Calculated properties

At the DFT-LDA level, C40 niobium disilicide shows a mean atomic volume of 14.3 A^3/atom. In experiments on NbSi2 (P6422), the volume is 14.60 Å³/atom (diffraction).
According to HSE06+D3(BJ), GeO2 (Fm-3m) (remark: doubtful: it includes the strain energy of another functional's geometry) has an enthalpy of formation of -1.06 eV/atom. As measured, GeO2 (amorphous) has a formation enthalpy of -539.39 kJ/mol (298 K).
According to DFT-LDA, Pb3O4 (Pbam) has a computed bandgap energy of 0.99 eV. In experiments on Pb3O4 (P42/mbc), the band gap is 2.1 eV (diffuse reflectance spectroscopy).
According to DFT-LDA, Cd5S4Se (I4/m) (ε_[001] = +2%, uniaxial) has a mean atomic volume of 19.9 A^3/atom.